Computed values

| compound | symmetry | case | method | remark | result | lab value |
|---|---|---|---|---|---|---|
| NaCl-type zirconium monoarsenide | - | - | PET-OMat-S (machine-learned potential) | - | GH 43.99 GPa; VRH-averaged elastic modulus E 117.9 GPa; total-energy difference E − E_P63/mmc 61.79 meV/atom; VRH Poisson's ratio 0.340; polycrystalline P-wave velocity 5.184 km s⁻¹; transverse acoustic velocity vT in polycrystalline form 2.554 km s⁻¹ | - |
| SnPbSr2O6 | I4/m | at p = 6 GPa | HSE06 | - | calculated minimum vertical band gap 2.330 eV | - |
| AlB3N4 | Imm2 | - | PBE+D3(BJ) | - | mean atomic volume 10.3 Å³ per atom | - |
| HgBr2 | P42/nmc | -1% biaxial strain in the (001) plane | r2SCAN+D3(BJ) | - | total energy per atom referenced to zero strain 0.350 meV/atom; average in-plane normal stress (+ tensile, − compressive) -0.160 GPa | - |
| chalcopyrite copper aluminium disulphide | I-42d | +2% uniaxial strain parallel to [001] | PBE | - | total energy per atom referenced to zero strain 1.405 meV/atom; uniaxial stress (tension positive) 1.252 GPa | - |
| ZrTi7Si8 | Pmmm | - | MACE-MPA-0 (machine-learned potential) | - | minimum optical phonon frequency ω_min at the Γ point (imaginary modes negative) -56.89 1/cm | - |
| C40 niobium disilicide | - | biaxially strained by -1.2% in the (0001) plane | r2SCAN | - | lattice parameter a 4.736 Å; lattice parameter c 6.601 Å; D_calc 5.792 g/cm3; ⟨dNN⟩ 2.574 Å; shortest Si–X distance (X in the first shell) 2.558 Å; first-shell Si bond distance (max.) 3.313 Å | unstrained NbSi2 (CrSi2 type (C40), P6222): a = 4.785, c = 6.576 Å (X-ray diffraction); unstrained NbSi2 (P6222): density 5.62 g/cm³ |
| Cd2MgTe3 | P63mc | - | r2SCAN | - | GH 13.55 GPa; VRH-averaged elastic modulus E 36.48 GPa; elastic stiffness constant C11 58.81 GPa; elastic stiffness constant C12 32.93 GPa; elastic stiffness constant C13 26.22 GPa | - |
| Au5Pb2O6 | P-31m | - | LDA | - | D(E) averaged from about 0.4 eV below to about 0.4 eV above EF 0.270 states/eV per atom | - |
| WTeReO9 | P3m1 | - | r2SCAN | doubtful: it includes the strain energy of another functional's geometry | formation energy from the elements -1.54 eV/atom | - |
| Au2Ag | Cmcm | keeping the PdAu2 lattice | revTPSS | - | D(E) averaged from about 0.2 eV below to about 0.2 eV above EF 0.288 states/eV per atom | - |
| cubic barium zirconium oxide | - | - | PET-OMat-S (machine-learned potential) | without LO-TO splitting | maximum zone-center phonon frequency (no LO-TO splitting) 466 1/cm | highest zone-centre phonon 520 cm⁻¹ (cubic perovskite, ceramic, IR spectroscopy) |
| Mg2SiSe6S | - | free-standing 2D crystal, strained +1.5% along both in-plane axes | PW91 | doubtful: the cells may differ in a second way, such as a distortion that only some of them made, so their differences needn't come from the stated change | ionization energy 6.09 eV | - |
| Cr2O3 | R-3c | +0.5% biaxial strain in the (11-20) plane | PET-OMat-S (machine-learned potential) | - | mean atomic volume 10.4 Å³ per atom | unstrained Cr2O3 (R-3c): volume 9.66 Å³/atom (diffraction) |
| NiAl | R-3m | - | PBEsol | - | mean atomic volume 12.2 Å³ per atom | NiAl (Pm-3m): volume 11.96 Å³/atom (diffraction) |
| Ca4Bi2O | I4/mmm | +1.5% uniaxial strain along [001] | PBE0@PBE | - | calculated minimum vertical band gap 2.599 eV | - |
| Li2F3 | R-3c | - | PBEsol | - | D_calc 2.500 g/cm3; ⟨dNN⟩ 1.935 Å; lattice parameter a 4.721 Å; lattice parameter c 14.63 Å; avg. NN distance at the Li site (6 neighbors) 1.980 Å | - |
| Si2CGe | Cm | biaxially strained by -2.4% in the (010) plane | PBE | doubtful | total energy per atom referenced to zero strain 16.00 meV/atom | - |
| CoLa2SiO6 | P4/mmm | - | WC | - | magnetic moment 0.17 μ_B/atom | - |
| AgAuSb | P4/nmm | - | PBEsol | - | mean atomic volume 20.7 Å³ per atom | - |
| Al4ZnMgO8 | F-43m | at p = 10 GPa | CHGNet 0.3.0 (machine-learned potential) | - | mean atomic volume 9.3 Å³ per atom | - |
| Ti5SiC6 | P31m | - | MACE-MPA-0 (machine-learned potential) | - | elastic stiffness constant C44 121.7 GPa; VRH Poisson's ratio 0.295; polycrystalline P-wave velocity 8.463 km s⁻¹; transverse acoustic velocity vT in polycrystalline form 4.560 km s⁻¹; θD from elastic constants 665.6 K | - |
| caesium tetrachlorocuprate (Cs2CuCl4) | I4/mmm | - | LDA | - | mean atomic volume 27.3 Å³ per atom | Cs2CuCl4 (Pnma): volume 32.88 Å³/atom (diffraction) |
| AlIn2Sc2N5 | Imm2 | - | LDA | - | mean atomic volume 11.0 Å³ per atom | - |
| zincblende boron nitride | - | biaxially strained by +3% in the (111) plane | CHGNet 0.3.0 (machine-learned potential) | - | mean atomic volume 6.2 Å³ per atom | unstrained BN (F-43m): volume 5.91 Å³/atom (diffraction) |
| Zn2Co15Sm2 | R-3m | - | PBE | - | formation energy from the elements -0.07 eV/atom | - |
| PbCu2NP | P4/mmm | - | PBE | - | D(E) averaged from about 0.2 eV below to about 0.2 eV above EF 0.663 states/eV per atom | - |
| Ti3MoSi3Ge | Pmm2 | +0.8% biaxial strain in the (100) plane | r2SCAN | - | mean atomic volume 14.9 Å³ per atom | - |
| Ti2Cl3Br3 | - | free-standing 2D crystal, strained +2% along both in-plane axes | PW91 | - | largest on-site spin moment 0.805 μB | - |
| SnGeO4 | P-421m | - | PBE | - | mean atomic volume 11.1 Å³ per atom | - |
| SiGe | Imm2 | under biaxial strain of +2% in the (001) plane, other dimensions fixed | PBE | - | ⟨dNN⟩ 2.436 Å; shortest Si–X distance (X in the first shell) 2.426 Å; first-shell Si bond distance (max.) 2.486 Å | - |
| NbTaLi2O6 | R-3 | biaxially strained by +1.2% in the (0001) plane | LDA | - | total energy per atom referenced to zero strain 2.316 meV/atom; average in-plane normal stress (+ tensile, − compressive) 3.005 GPa | - |